DFT results

Task: estimate the SevenNet-l3i5 (machine-learned potential) result for GaInPSb (R3m).
Answer: mean atomic volume 28.2 Å3/atom

Task: estimate the GW (G0W0 from LDA) result for perovskite potassium tantalate.
Answer: calculated energy gap 3.58 eV
As measured, it has a band gap of 3.6 eV (powder, diffuse reflectance absorption spectroscopy).

Q: What does HSE06 give for MnCl2 (C2/m) (+2.4% biaxial strain in the (001) plane)?
A: The maximum atom-resolved spin moment is 4.562 μ_B.

Q: What does LDA give for GaInNSb (P4/mmm)?
A: The ΔHf is 0.55 eV atom⁻¹.

Task: estimate the PBEsol result for thallium bismuth sulfide (TlBiS2) (P63/mmc).
Answer: elastic stiffness coefficient c33 69.20 GPa, elastic stiffness coefficient c44 25.00 GPa, Hill-averaged Poisson ratio 0.300, longitudinal sound velocity vl (polycrystalline) 3.167 km s⁻¹, S-wave velocity of the polycrystalline material 1.692 km s⁻¹ and θD from the mean sound velocity 189.7 K

Task: estimate the r2SCAN result for NaScBi2Sb2 (Pm) (remark: doubtful).
Answer: electronic density of states at the Fermi level N(EF) 0.429 states/eV per atom

Q: What does PET-OMAD-S (machine-learned potential) give for HfZrSi2 (Pmmn)?
A: The mean atomic volume is 17.5 Å3/atom.

Q: What does PBE give for CrAgK2F6 (Fm-3m)?
A: The maximum atom-resolved spin moment is 2.819 μ_B.